Simulation summary

Task: estimate the DFT-PBEsol result for Rh₂ScZr [P4/mmm, tetragonal].
Answer: volume 16.7 Å³/atom

Q: What does MACE-MPA-0 (machine-learned potential) give for BeCd₂MgSe₄ [P4̄2m, tetragonal]?
A: The volume is 25.6 Å³/atom.

Q: What does DFT-PBEsol give for NiPd₂Zn [Fm3̄m, cubic]?
A: The volume is 13.1 Å³/atom.

Q: What does DFT-PBEsol give for AlAs₃GaY [C222₁, orthorhombic]?
A: The volume is 25.9 Å³/atom.

Q: What does PET-OMAD-S (machine-learned potential) give for ordered HgSe₀.₅Te₀.₅ [I4̄2d, tetragonal]?
A: The volume is 31.6 Å³/atom.

Task: estimate the DFT (r2SCAN) result for AlB2-type Si₂Y.
Answer: volume 19.1 Å³/atom
In experiments on it, the volume is 17.71 Å³/atom (diffraction).

Q: What does hybrid DFT (HSE06) give for C₂KPtRb [P3m1, trigonal]?
A: The volume is 25.5 Å³/atom.

Q: What does HSE12 give for Cl₆FrRu [R3̄, rhombohedral] (remark: not the ground state)?
A: The volume is 32.1 Å³/atom.

Q: What does DFT (r2SCAN) give for CuLa₃Se₇Sn [P6₃, hexagonal] (biaxially strained by +2.4% in the (0001) plane)?
A: The volume is 27.3 Å³/atom.

Task: estimate the DFT (r2SCAN) result for Al₃BP₃Sb [Pmm2, orthorhombic].
Answer: volume 20.1 Å³/atom

Q: What does r2SCAN+SOC give for WSnO4 [Pnna] (+0.75% biaxial strain in the (100) plane)?
A: The volume is 13.9 Å³/atom.
Experimentally, unstrained WSnO4 (Pnna) has a volume of 13.65 Å³/atom (diffraction).

Task: estimate the DFT-PBEsol result for ordered Rb₀.₂₅K₀.₇₅CuO [Imm2, orthorhombic].
Answer: volume 21.6 Å³/atom